Computed values

* tetragonal MgHgSi2P4 in #82: r²SCAN optical dielectric constant calculated with r2SCAN 9.74
* Zr11N12 in P-31m: r²SCAN enthalpy of formation -1.62 eV/atom
* tetragonal Li2MgGeTe4 in #121: r²SCAN+rVV10 net magnetic moment μ 0.00 μB/atom
* trigonal AgPa3O8 in #164: r²SCAN+rVV10 enthalpy of formation -3.36 eV/atom
* tetragonal Sc2Si2O7 in #96: r²SCAN cell volume per atom 10.7 Å³/atom; vs expt.: Sc2Si2O7 (C2/m): volume 11.47 Å³/atom (diffraction)
* HgZn11Ga2Al2S16Cl4 in P-4, (001) surface: r²SCAN+rVV10 semilocal ionisation potential IP = E_vac − EV 8.30 eV, semilocal EA 6.12 eV
* triclinic CuV2F12 in #2: r²SCAN+U+rVV10 enthalpy of formation -2.60 eV/atom
* orthorhombic MgAlSbSe in #29: r²SCAN+rVV10 net magnetic moment μ 0.00 μB/atom